Calculations on HfTi2Ga (Pmmm) with AM05 yield a calculated band gap of 0.00 eV. Calculations on BiNbO4 (bismuth niobium oxide) (C2/c, monoclinic) (+2% equibiaxial strain in (001)) with LC-ωPBE yield an average volume per atom of 13.2 Å3/atom. When unstrained BiNbO4 (P-1) is measured, the volume is 13.55 Å³/atom (diffraction). With r2SCAN, we obtain for Cu2HgGeS2Te2 (C2, monoclinic) (-2% equibiaxial strain in (010)) a lattice parameter a of 12.27 angstrom, a cell parameter along the b axis of 5.982 angstrom, a lattice constant c of 5.729 angstrom, a ρ of 6.328 g/cm3, a mean distance to the closest neighbouring atom of 2.395 angstrom and a shortest Te–X distance (X in the first shell) of 2.585 angstrom. With r2SCAN, we obtain for CaMoB4 (P6/mmm) a mean free path of electrons at 300 K of 11.08 nm. Calculations on intermetallic InTiGa2 (P4/mmm, tetragonal) with AM05 yield a N(E) within ~0.2 eV of EF of 0.633 states/eV per atom and an average band velocity magnitude at EF of 5.060 10⁵ m/s. Calculations on RbBeP (rubidium beryllium phosphide) (P6_3/mmc, hexagonal) with PBEsol (remark: doubtful) yield a low-frequency dielectric constant of 10.5. Calculations on Ta2Hf5 (I4/mmm) with r2SCAN yield an average volume per atom of 21.2 Å3/atom. Calculations on intermetallic Ta9Sn2Pb (C2/m, monoclinic) (-1.2% equibiaxial strain in (100)) with PBEsol yield a lattice parameter a of 9.880 angstrom, a cell parameter along the b axis of 6.127 angstrom, a lattice constant c of 7.314 angstrom, a ρ of 15.73 g/cm3, a mean distance to the closest neighbouring atom of 2.866 angstrom and a shortest Pb–X distance (X in the first shell) of 2.906 angstrom. Calculations on Be3ZnSeTe3 (Pm) (+1% biaxial strain in the (100) plane) with HSE06 yield a lattice parameter a of 6.905 angstrom, a cell parameter along the b axis of 4.025 angstrom, a lattice constant c of 7.012 angstrom, a ρ of 5.019 g/cm3, a mean distance to the closest neighbouring atom of 2.385 angstrom and a shortest Se–X distance (X in the first shell) of 2.293 angstrom. Calculations on CdI2-type SnSe2 with LDA (VWN) yield a calculated band gap of 0.49 eV. In the lab, SnSe2 (P-3m1) shows a band gap of 1.0 eV (1T layered hexagonal (trigonal), optical absorption). With r2SCAN+SOC, we obtain for palmierite-type Sr3V2O8 (-3% equibiaxial strain in (10-10)) an average volume per atom of 13.6 Å3/atom. Experiment gives unstrained Sr3V2O8 (R-3m) a volume of 14.10 Å³/atom (diffraction). With PET-OMat-S (machine-learned potential), we obtain for In3BN2P2 (Pm) an average volume per atom of 17.2 Å3/atom. Calculations on ordered In0.5Ga0.5S (P2_1/m, monoclinic) (+1.6% equibiaxial strain in (010)) with MACE-MPA-0 (machine-learned potential) (remark: without LO-TO splitting) yield a highest phonon wavenumber at q = 0 (without LO–TO splitting) of 377 cm^-1. With LDA, we obtain for ZnSnSb2 (I-42d) (+2.4% biaxial strain in the (001) plane) an E(ε) − E(0) of 7.600 meV/atom and an average in-plane normal stress (+ tensile, − compressive) of 1.683 GPa. With HSE06, we obtain for Co4Al3Ge (cobalt aluminum germanide) (P4/mmm, tetragonal) (remark: doubtful; without LO-TO splitting) a highest phonon wavenumber at q = 0 (without LO–TO splitting) of 354 cm^-1. Calculations on RbCaSbCl6 (P312) with MS-B86bl yield a calculated minimum direct band gap of 3.809 eV. Calculations on BaSrHgP2 (barium strontium mercury phosphide) (Cmc2_1, orthorhombic) with PBE0 yield a B0 of 45 GPa. With revTPSS, we obtain for Fr2RbH3 (francium rubidium hydride) (I4/mmm, tetragonal) (-2% equibiaxial strain in (100)) an E(ε) − E(0) of 1.936 meV/atom and an average in-plane normal stress (+ tensile, − compressive) of -0.462 GPa. Calculations on V4Cr2N3 (vanadium chromium nitride) (C2, monoclinic) with PBEsol yield an E_f of -0.93 eV/atom. Calculations on intermetallic W5Al (P4/mmm, tetragonal) with PBEsol (remark: without LO-TO splitting) yield a highest phonon wavenumber at q = 0 (without LO–TO splitting) of 314 cm^-1. Calculations on K2NaLiSSe (Pmm2, orthorhombic) with WC (remark: doubtful) yield an orientationally averaged effective hole mass (harmonic average) of 1.263 m₀. Calculations on InGaAl4P2As4 (Cm, monoclinic) (+1% equibiaxial strain in (100)) with PET-MAD-S 1.6+D3(BJ) (machine-learned potential) yield an average volume per atom of 22.9 Å3/atom. Calculations on Sr2Ag2AsPO8 (Amm2, orthorhombic) (+1% axial strain in the [010] direction) with PBEsol yield a softest optical mode frequency at q = 0 (negative if unstable) of 36.25 cm^-1, an average high-frequency dielectric constant of 3.659 and a static refractive index n(0) averaged over directions of 1.913. Calculations on delafossite AgAlO2 (R-3m) with r2SCAN yield a lattice parameter a of 2.879 angstrom, a lattice constant c of 18.38 angstrom, a ρ of 6.298 g/cm3, a mean distance to the closest neighbouring atom of 1.965 angstrom and a minimum distance from Ag to any other atom of 2.110 angstrom. Measurements on AgAlO2 (R-3m) find a = 2.89, c = 18.27 Å.